Calculated properties

| compound | space group | method | remark | volume [Å³/atom] | experiment |
|---|---|---|---|---|---|
| Au8Pd4In3Bi intermetallic | #139 | PBEsol | - | 17.5 | - |
| HfNbO4 | Pmmn | r2SCAN | - | 10.8 | - |
| MnCo3 intermetallic | #123 | PET-OMat-S (machine-learned potential) | - | 11.4 | - |
| Nb2O5 (niobia) | #55 | PBE | - | 17.8 | Nb2O5 (C2/c): volume = 11.91 Å³/atom (diffraction) |
| ZrSSe | #160 | LDA | - | 22.1 | - |
| HfWSn2Si4O16 | P-4m2 | PBE | - | 11.0 | - |
| Mg3PSb | Cmme | PBEsol | - | 24.3 | - |
| CuInSTe | #160 | PET-OMAD-S (machine-learned potential) | - | 25.6 | - |
| fluorite-type CoSi2 | Fm-3m | PET-OMat-S (machine-learned potential) | - | 12.8 | volume = 12.87 Å³/atom (diffraction) |
| Mg2SnSiN4 | #7 | PBEsol | - | 12.2 | - |
| Sn3SiO8 | C2 | MACE-MPA-0 (machine-learned potential) | - | 13.4 | - |
| nickel gallium antimonide (Ni2GaSb) | #31 | PET-OMat-S (machine-learned potential) | - | 15.4 | - |
| CrW3 intermetallic | #225 | PBE | - | 15.1 | - |
| Ag3Pd intermetallic | #221 | PBE | - | 17.1 | - |
| SnPtSSe3 | #6 | PBE+D3(BJ) | - | 21.8 | - |
| Pd4TeSeS6 | #1 | rev-vdW-DF2 | doubtful: it relaxed to a cell whose proportions differ from the given one's by over 8% | 19.7 | - |
| PdPtSe2S2 | #2 | PBEsol | - | 21.0 | - |
| Ga4SbP3 | #215 | PBEsol+D3(BJ)-ATM | - | 21.5 | - |
| simple cubic Ge | Pm-3m | MACE-MPA-0 (machine-learned potential) | - | 19.9 | Ge (Fd-3m): volume = 22.64 Å³/atom (298 K, diffraction) |
| Fe3Co2Ni | Cmmm | EAM (force field) | doubtful: it relaxed to a cell whose proportions differ from the given one's by over 8% | 11.4 | - |
| HfPtSe2Te2 | #6 | LDA | - | 24.0 | - |
| tungsten aluminum nitride (WAlN2) | #156 | PBEsol | - | 11.0 | - |
| Mg2CdZnS2O2 | #6 | LDA | - | 16.5 | - |
| Ga2Al3AsSb4 | #160 | MACE-MPA-0 (machine-learned potential) | - | 28.5 | - |
| HfO2 (hafnium dioxide) | #137 | PBE | - | 11.2 | HfO2 (P21/c): volume = 11.53 Å³/atom (diffraction) |
| Al2SeS | R3m | PBE+D3(BJ) | - | 22.9 | - |
| B2 ScAl | Pm-3m | PBE | - | 19.3 | - |
| ilmenite-type LiNbO3 | R-3 | PBE | - | 11.4 | volume = 11.26 Å³/atom (diffraction) |
| Sn5PbS4Se2 | #38 | PBE | - | 26.8 | - |
| Co2Ni2AlIn3 intermetallic | #107 | PET-OMat-S (machine-learned potential) | - | 14.6 | - |
| 4H-gallium(II) selenide | - | PBEsol+D3(BJ) | - | 23.2 | volume = 24.41 Å³/atom (diffraction) |
| zirconium nickel stannide half-Heusler | - | PET-OMat-S (machine-learned potential) | - | 19.3 | volume = 19.04 Å³/atom (diffraction) |